DFT results

compound, symmetry, theory, volume [A^3/atom], expt.
RbZn3F9, No. 191, r²SCAN, 14, -
Pd5Au7, No. 12, r²SCAN, 17, -
ordered Ta1.5Nb1.5Ir, No. 155, r²SCAN, 17, -
Y4B3C4, P-1, r²SCAN, 14, -
MgHgNpI6, No. 149, r2SCAN+rVV10, 44, -
Sc4Pt5In, No. 123, r²SCAN, 18, -
Tb4Sb3, I-43d, r2SCAN+rVV10, 27, volume = 27.44 Å³/atom (diffraction)
Mg7SCl12, No. 148, r²SCAN, 22, -
TlUH2Br8, No. 2, r2SCAN+rVV10, 32, -
Ag2Ni2AsO6, C2/m, r2SCAN+U, 12, -
Fe3Pt2, No. 139, r²SCAN, 14, -
Pd7Sn, No. 225, r²SCAN, 15, -
Hf4ZnPN2, P-6m2, r²SCAN, 15, -
Ti6NiC4, Cmcm, r²SCAN, 12, -
NbGe, P212121, r²SCAN, 17, -
Rb3Cr2US6, No. 12, r²SCAN, 24, -
Sc3Cu7Zn2, No. 166, r²SCAN, 15, -
La3AmZr4O14, No. 166, r²SCAN, 14, -
Sr2PtAu3Al4, No. 115, r²SCAN, 21, -
C22H28Cd2Cl2N4O6, No. 2, r2SCAN+rVV10, 11, -
Ta4Nb2C3As3, No. 15, r²SCAN, 14, -
Sr2PdAg3Ga4, No. 115, r²SCAN, 21, -
TiAu4, I4/m, r²SCAN, 17, -
scheelite-type HoCrO4, -, r2SCAN+U, 12, volume = 11.74 Å³/atom (diffraction)
Sr2CoPdAs4, No. 38, r²SCAN, 21, -
Ti2RhAu, No. 123, r²SCAN, 16, -
ordered LaOI0.25Cl0.75, No. 99, r2SCAN+rVV10, 21, -
Hg3AsI3, Pm, r2SCAN+rVV10, 35, -
SrZrPd6, No. 123, r²SCAN, 17, -
Rb2CdNiF6, Fm-3m, r2SCAN+U, 15, -
YFe2Al10, No. 63, r²SCAN, 15, -
LaScNiP2, P63mc, r²SCAN, 19, -